First-principles data

Task: estimate the MACE-MPA-0+D3(BJ) (machine-learned potential) result for trigonal Se (P3121) (+1% biaxial strain in the (0001) plane).
Answer: min. optical phonon freq. at Γ (imag. as negative) 82.17 cm⁻¹

Task: estimate the SevenNet-0+D3(BJ) (machine-learned potential) result for Sb2OSe2 (P4/nmm, no. 129) (-2% uniaxial strain along [100]).
Answer: strain energy per atom 1.400 meV/atom and uniaxial stress (tension positive) -0.999 GPa

In experiments on unstrained HgO (Pnma), the band gap is 2.2 eV (at an unstated temperature).
Q: What does PBE+D3 give for hexagonal HgO (+1.5% uniaxial strain along [1-100])?
A: The calculated VBM–CBM gap is 0.6 eV.

Q: What does DFT-PBEsol give for ThCr2Si2-type Co2TlS2 (remark: doubtful: it includes the strain energy of another functional's geometry)?
A: The formation energy is -0.4 eV atom⁻¹.